tetragonal Pd2Ni2GeSi [P4mm, No. 99] was studied in rev-vdW-DF2, where its cell volume per atom equals 13.2 A^3/atom.

rhombohedral InSi2 [R-3m, No. 166] was studied in HSE, where its formation energy equals 0.28 eV per atom.

β-silver cadmium iodide [I-42m, No. 121] (-2.4% biaxial strain in the (100) plane) was studied in PET-OMat-S (machine-learned potential), where its lowest zone-centre optic mode frequency (negative when imaginary) equals 27.13 cm^-1.

Within LDA, triclinic HfZrTiTeS5 [P1, No. 1] is found to have a cell volume per atom of 21.4 A^3/atom.

Within PET-OMat-S+D3(BJ) (machine-learned potential), monoclinic MgZn2Cl6 [C2/m, No. 12] is found to have a formation energy of -1.61 eV per atom.

orthorhombic Ca2NiPtIn4 [Amm2, No. 38] was studied in MACE-MPA-0 (machine-learned potential), where its bulk modulus B0 equals 55 GPa.

Within r²SCAN, trigonal BaLaAu2Sn2 [P-3m1, No. 164] (+1.5% uniaxial strain along [0001]) is found to have a theoretical energy gap of 0.00 eV.

Within GGA-PBEsol, trigonal Mn2AlSi2 [P-3m1, No. 164] (remark: not the ground state; without LO-TO splitting) is found to have a maximum zone-center phonon frequency (no LO-TO splitting) of 454 cm^-1.

Experiment gives BaS2 (C2/c) an optical gap of 2.7 eV (give or take 0.1, taken as an indirect gap, at room temperature, from a Tauc plot of transmittance, on a polycrystalline film). Within HSE, orthorhombic barium disulfide [Immm, No. 71] (+2.4% biaxial strain in the (010) plane) is found to have a theoretical energy gap of 2.08 eV.

IrAl5 [Pmmm] (+0.8% biaxial strain in the (010) plane) was studied in HISS, where its near-Fermi-level density of states (DOS, window half-width ≈ 0.2 eV) equals 0.294 states/eV per atom, its E_strained − E_unstrained equals 1.257 meV/atom and its mean in-plane stress σ∥ (positive = tensile) equals 1.568 GPa.

Within PBEsol+U, monoclinic H4NiO2Br2 [C2/m, No. 12] is found to have a maximum site-projected spin moment of 1.736 μB.

3R-molybdenum disulphide (+3% uniaxial strain along [0001], other dimensions held) was studied in rev-vdW-DF2, where its E_strained − E_unstrained equals 1.508 meV/atom and its uniaxial stress (+ tensile, − compressive) equals 1.091 GPa.